First-principles data

crystal	symmetry	case	theory	result	measured
Cs2GeSTe2	P-1, no. 2	-	r2SCAN+rVV10	E_form -0.9 eV/atom	-
AlCs2H6Na	Fm-3m, no. 225	-	r2SCAN+rVV10	E_form -0.4 eV/atom	-
SrIrSi3	I4mm	-	DFT-r2SCAN	ρ_calc 6.64 g/cm^3; energy relative to the most stable decomposition products -33 meV per atom; cohesive energy Ec 5.23 eV/atom; D(EF) 0.34 per eV per atom	-
PdZn2	Pnma	-	DFT (LDA)	ρ_calc 9.90 g/cm^3; D(EF) 0.21 per eV per atom	-
Y5As2O10(N3)	C2/m	-	r2SCAN+rVV10	E_form -2.7 eV/atom	-
Li2WO4	P21/c	-	DFT-r2SCAN	magnetic moment 0.0 μ_B/atom	-
CdClF	P4/nmm, no. 129	-	DFT-r2SCAN	ρ_calc 5.36 g/cm^3; energy relative to the most stable decomposition products 76 meV per atom; cohesive energy Ec 2.94 eV/atom	-
B2NaO6Sb	R-3, no. 148	-	DFT-r2SCAN	ρ_calc 4.07 g/cm^3; energy relative to the most stable decomposition products -26 meV per atom	-
AuKO2	Pmmm, no. 47	-	DFT-r2SCAN	magnetic moment 0.0 μ_B/atom	-
CuP2Sc	P2_1/m, no. 11	-	DFT-r2SCAN	intrinsic resistivity at 300 K 37 uOhm cm	-
A15 Ti3Ir	Pm-3n	-	DFT-r2SCAN	E_form -0.6 eV/atom	-
zinc-blende MgSe	F-43m	-	DFT-r2SCAN	average volume per atom 26 A^3/atom	-
AgBLi2	P-3m1, no. 164	-	DFT-r2SCAN	average volume per atom 14 A^3/atom	-
Cs2P2Pd	Cmcm, no. 63	-	r2SCAN+rVV10	ρ_calc 4.63 g/cm^3; energy relative to the most stable decomposition products -95 meV per atom; cohesive energy Ec 3.29 eV/atom	-
Rb4HgAs2	R-3m	-	DFT-r2SCAN	magnetic moment 0.0 μ_B/atom	-
TiAl3-type Pd3Ta	-	-	DFT-r2SCAN	lowest plasma energy Ep over electric-field directions 4.05 eV; total solar absorptance of a smooth, flat surface 47 %; plasmonic quality factor −ε1/ε2 at 633 nm 0.00; reflectance at 633 nm 53 %; visible light transmittance of a 10 nm thick film 16 %	-
Cl6GeLaTl	P3, no. 143	-	r2SCAN+rVV10	static dielectric constant κ 14	-
O3TeTl2	Pmn2_1, no. 31	-	DFT-r2SCAN	average volume per atom 22 A^3/atom	O3TeTl2 (Pban): volume = 20.07 Å³/atom (diffraction)
Bi2BrI	C2/m, no. 12	-	r2SCAN+rVV10	electron effective mass 0.20 m₀	-
NaIn2Te4	I422	-	r2SCAN+rVV10	calculated band gap 0.0 eV	-
CsYMgTe3	Cmcm	-	DFT-r2SCAN	E_form -1.5 eV/atom	-
Hg3O4S	P2_1/m, no. 11	-	DFT-HSE06	calculated minimum vertical gap between the valence and conduction bands 2.21 eV	-
ScSiTe3	R-3	temperature: 300	Boltzmann equation in r2SCAN+rVV10	directionally averaged lattice thermal conductivity κL at room temperature from the r2SCAN phonon BTE 4.87 W/(m K); r2SCAN BTE phonon thermal conductivity κph in the direction of poorest heat conduction at room temperature 1.17 W/(m K); maximum-to-minimum directional phonon thermal conductivity ratio at room temperature from vdW-corrected r²SCAN 5.8; average frequency-normalised phonon broadening at room temperature from r2SCAN including dispersion interactions 1.0 %; relative coherence contribution to the lattice thermal conductivity at room temperature (BTE, r2SCAN) 2 %	-
BaC4Cd	Fmmm, no. 69	-	DFT-PBEsol	average volume per atom 17 A^3/atom	-